Q: What does evGW@r²SCAN give for ZnHfO$_{3}$ [No. 38]?
A: The theoretical band gap is 5.1 eV.

Task: estimate the HSE06 result for Ca$_{5}$Ga$_{4}$Sn [No. 123].
Answer: volume 26 Å³ per atom

Measurements on PbS0.5Se0.5 (alloy, Fm-3m) find a band gap of 0.33 eV (300 K).
Task: estimate the PBEsol result for Pb$_{2}$SeS [No. 115].
Answer: theoretical band gap 0.3 eV

Q: What does PET-OMat-S (machine-learned potential) give for W$_{2}$FePt$_{9}$ [No. 123]?
A: The bulk modulus is 239 GPa.

Q: What does B1WC give for C$_{26}$H$_{16}$O$_{2}$ [No. 14] (+3% (010) biaxial strain)?
A: The theoretical band gap is 2.7 eV.

Task: estimate the r²SCAN+rVV10 result for Al$_{4}$N$_{2}$PSb [No. 160].
Answer: volume 16 Å³ per atom

Q: What does r2SCAN give for Ti$_{3}$PdPt$_{2}$Si$_{3}$ [No. 156]?
A: The density is 7.766 g/cm³, the mean distance to the nearest neighbour is 2.514 Å, the lattice constant a is 4.073 Å, the lattice constant c is 10.78 Å and the mean distance from the Pd site to its 8 nearest neighbours is 2.609 Å.

Q: What does LDA give for W$_{2}$N$_{3}$ [No. 194] (+2.4% uniaxial deformation along [0001])?
A: The theoretical band gap is 0.0 eV.

Task: estimate the HSE06 result for monoclinic YMn3Al9 [C2/m].
Answer: density of states within about 0.4 eV of the Fermi level 0.295 states/eV per atom

Task: estimate the HSE06 result for In$_{2}$Ga$_{3}$AlAs$_{6}$ [No. 21] (-1.5% (001) biaxial strain).
Answer: theoretical smallest direct gap 1.182 eV, energy relative to the unstrained cell 3.987 meV/atom and mean in-plane stress, positive in tension -1.261 GPa

Task: estimate the r²SCAN+SOC result for BaSrHfS$_{4}$ [No. 65] (+0.5% (001) biaxial strain).
Answer: volume 27 Å³ per atom

Task: estimate the PBEsol result for HfZr$_{3}$GeO$_{10}$ [No. 160].
Answer: hole mass (harmonic mean over directions) 1.298 m_e